{"formula": "Co3Ge2Ni3Si4", "sg": "Pm", "xc": "r2SCAN", "cell length a [Å]": 5.640, "b [Å]": 3.225, "lattice parameter c [Å]": 7.733, "crystal density [g/cm^3]": 7.233, "average distance from each atom to its closest neighbor [Å]": 2.313, "conventional unit-cell parameter β [degrees]": 94.79}
{"formula": "Mg2PbSeTe2", "sg": "P3m1", "case": "at 2 GPa", "xc": "r2SCAN", "cell length a [Å]": 4.418, "lattice parameter c [Å]": 23.61, "crystal density [g/cm^3]": 4.910, "average distance from each atom to its closest neighbor [Å]": 2.730, "⟨d⟩ from the Mg site to its 4 NNs [Å]": 2.693}
{"formula": "Cd4PbS3Se2", "sg": "I4mm", "xc": "r2SCAN", "cell length a [Å]": 4.046, "lattice parameter c [Å]": 27.92, "crystal density [g/cm^3]": 6.619, "average distance from each atom to its closest neighbor [Å]": 2.698}
{"formula": "Ca2N2S", "sg": "C2/c", "case": "at 4 GPa", "xc": "r2SCAN", "cell length a [Å]": 13.49, "b [Å]": 3.822, "lattice parameter c [Å]": 6.620, "crystal density [g/cm^3]": 2.829, "average distance from each atom to its closest neighbor [Å]": 1.969, "shortest N–neighbor distance in the first coordination shell [Å]": 1.239}
{"formula": "Ag2RaSe4Si", "sg": "I222", "xc": "r2SCAN", "cell length a [Å]": 6.946, "b [Å]": 7.450, "lattice parameter c [Å]": 8.494, "crystal density [g/cm^3]": 5.937, "average distance from each atom to its closest neighbor [Å]": 2.506}
{"formula": "zirconium triselenide", "sg": "P21/m", "case": "uniaxial [001] strain of +1.6%", "observed": "ZrSe3 (monoclinic quasi-1D ZrSe3, P21/m): a = 5.415, b = 3.753 Å (300 K, powder XRD, on the paper's own axes)", "xc": "HSE06+D3", "cell length a [Å]": 5.398, "b [Å]": 3.745, "lattice parameter c [Å]": 9.794, "crystal density [g/cm^3]": 5.564, "average distance from each atom to its closest neighbor [Å]": 2.529, "shortest Zr–neighbor distance in the first coordination shell [Å]": 2.724}
{"formula": "C6H12Se2", "sg": "P-1", "case": "at 2 GPa", "xc": "HSE06+D3", "cell length a [Å]": 4.222, "b [Å]": 9.169, "lattice parameter c [Å]": 10.63, "crystal density [g/cm^3]": 2.179, "average distance from each atom to its closest neighbor [Å]": 1.183, "shortest C–neighbor distance in the first coordination shell [Å]": 1.086}
{"formula": "GaPdSc", "sg": "P-62m", "xc": "r2SCAN", "cell length a [Å]": 7.368, "lattice parameter c [Å]": 3.282, "crystal density [g/cm^3]": 7.138, "average distance from each atom to its closest neighbor [Å]": 2.698}
{"formula": "MoS8Ti2Zr", "sg": "P2/m", "case": "uniaxial [100] strain of -2.25%", "xc": "rVV10", "cell length a [Å]": 5.894, "b [Å]": 3.477, "lattice parameter c [Å]": 11.62, "crystal density [g/cm^3]": 3.759, "average distance from each atom to its closest neighbor [Å]": 2.457, "shortest S–neighbor distance in the first coordination shell [Å]": 2.437}
{"formula": "Co4HfSc3", "sg": "Pmmm", "case": "biaxially strained by +1.5% in the (001) plane", "xc": "PBEsol", "cell length a [Å]": 3.141, "b [Å]": 4.426, "lattice parameter c [Å]": 8.611, "crystal density [g/cm^3]": 7.617, "average distance from each atom to its closest neighbor [Å]": 2.647, "shortest Hf–neighbor distance in the first coordination shell [Å]": 2.617}
{"formula": "VPO5", "sg": "P4/nmm", "xc": "HSE06+D3", "cell length a [Å]": 6.154, "lattice parameter c [Å]": 4.352, "crystal density [g/cm^3]": 3.263, "average distance from each atom to its closest neighbor [Å]": 1.537}
{"formula": "CrLuO4", "sg": "I41/amd", "case": "nonmagnetic calculation", "observed": "CrLuO4 (I41/amd): a = 7.027, c = 6.2 Å (diffraction)", "xc": "r2SCAN", "cell length a [Å]": 7.020, "lattice parameter c [Å]": 6.190, "crystal density [g/cm^3]": 6.336, "average distance from each atom to its closest neighbor [Å]": 1.794}
{"formula": "chromium monosilicide", "sg": "P21/c", "case": "uniaxial [100] strain of -1%", "observed": "unstrained CrSi (cubic, P213): density = 5.43 g/cm³ (theoretical density)", "xc": "r2SCAN", "cell length a [Å]": 4.426, "b [Å]": 4.450, "lattice parameter c [Å]": 5.312, "crystal density [g/cm^3]": 5.707, "average distance from each atom to its closest neighbor [Å]": 2.358, "shortest Si–neighbor distance in the first coordination shell [Å]": 2.358}
{"formula": "Ge5SiSn6", "sg": "P3m1", "case": "biaxially strained by -1.6% in the (0001) plane", "xc": "r2SCAN", "cell length a [Å]": 4.232, "lattice parameter c [Å]": 21.60, "crystal density [g/cm^3]": 5.469, "average distance from each atom to its closest neighbor [Å]": 2.598, "shortest Ge–neighbor distance in the first coordination shell [Å]": 2.490, "d_max from Ge to its first coordination shell [Å]": 2.655}
{"formula": "PdPtSi", "sg": "Pnma", "xc": "r2SCAN", "cell length a [Å]": 6.432, "b [Å]": 3.759, "lattice parameter c [Å]": 7.220, "crystal density [g/cm^3]": 12.54, "average distance from each atom to its closest neighbor [Å]": 2.381, "minimum nearest-neighbour distance for Pt [Å]": 2.340}
{"formula": "BaO6TeW", "sg": "P3", "xc": "r2SCAN", "cell length a [Å]": 5.661, "lattice parameter c [Å]": 5.283, "crystal density [g/cm^3]": 6.171}